formula	space group	functional	remark	volume per atom [Å³ per atom]	observed
L10 NiFe	P4/mmm	CHGNet 0.3.0 (machine-learned potential)	-	11.2	volume 11.49 Å³/atom (diffraction)
α-GeSe	Pnma	r2SCAN+rVV10	-	23.7	volume 22.91 Å³/atom (diffraction)
Cd<sub>2</sub>STe	P-4m2	CHGNet 0.3.0+D3(BJ) (machine-learned potential)	-	29.8	-
TaTiAl8	P2/m	PET-OMAD-S (machine-learned potential)	-	16.3	-
C<sub>6</sub>N<sub>2</sub>Nb<sub>4</sub>Ta<sub>3</sub>V	Cm	DFT-PBEsol	-	10.9	-
NbSi<sub>6</sub>Ta<sub>2</sub>	C222	PET-MAD-S 1.6 (machine-learned potential)	-	14.3	-
C<sub>2</sub>CaCdO<sub>6</sub>	R-3	PBEsol+D3	-	11.6	-
La<sub>2</sub>LuO<sub>6</sub>Y	P3m1	DFT-PBE	-	15.1	-
Mg4AsCl5	P-62m	DFT (LDA)	-	23.8	-
zinc-blende MgSe	-	DFT-r2SCAN	-	26.2	-
La<sub>2</sub>MnRuSi<sub>2</sub>	P-4m2	DFT-PBE	-	21.2	-
O<sub>6</sub>PbSrTiZr	Pmm2	MACE-MPA-0 (machine-learned potential)	-	14.0	-
In<sub>2</sub>Li<sub>3</sub>Mg<sub>2</sub>Ni	P-4m2	DFT-PBEsol	-	16.7	-
Be2CdZnTe2Se2	Cm	DFT-PBEsol	-	23.3	-
Cr2In	I4/mmm	DFT-PBEsol	-	14.1	-
FeCoNi	P3m1	DFT-PBEsol	-	10.6	-
B2 AgMg	-	DFT-PBE	-	18.5	volume 18.16 Å³/atom (diffraction)
D023 ZrAl3	I4/mmm	EAM (force field)	-	18.5	volume 17.28 Å³/atom (diffraction)
Na<sub>3</sub>O<sub>12</sub>Rb	I-42m	SevenNet-l3i5 (machine-learned potential)	-	14.4	-
Ga<sub>4</sub>InP<sub>5</sub>	Cm	DFT-r2SCAN	-	21.2	-
rock-salt FRb	-	PBEsol+D3(BJ)	-	21.1	volume 22.43 Å³/atom (diffraction)
MoNiSi	F-43m	DFT-PBE	-	14.7	-
MoSi<sub>4</sub>W	C2/m	PET-MAD-S 1.6 (machine-learned potential)	-	13.3	-
rhombohedral LaAlO3	R-3c	DFT-PBE	-	11.2	volume 11.05 Å³/atom (diffraction)
MgO<sub>2</sub>Pb	P4mm	rev-vdW-DF2	-	17.5	-
rock-salt LuS	Fm-3m	MACE-MPA-0 (machine-learned potential)	-	19.7	volume 19.21 Å³/atom (diffraction)
Ir4Ni2Pd2Ge3Si5	Pm	PET-OMat-S (machine-learned potential)	-	14.7	-
CoFe<sub>2</sub>Ni	I4/mmm	MEAM (force field)	doubtful: it relaxed to a cell whose proportions differ from the given one's by over 8%	11.5	-
OSc<sub>2</sub>SeTe	R3m	DFT-PBEsol	-	19.0	-
AlGaPSb	P222<sub>1</sub>	DFT-r2SCAN	-	24.5	-
AgBiCrMoO<sub>8</sub>	I-4	DFT-PBEsol	-	12.7	-
Au<sub>2</sub>Cu<sub>3</sub>PdSn<sub>6</sub>	R3	DFT-r2SCAN	-	20.4	-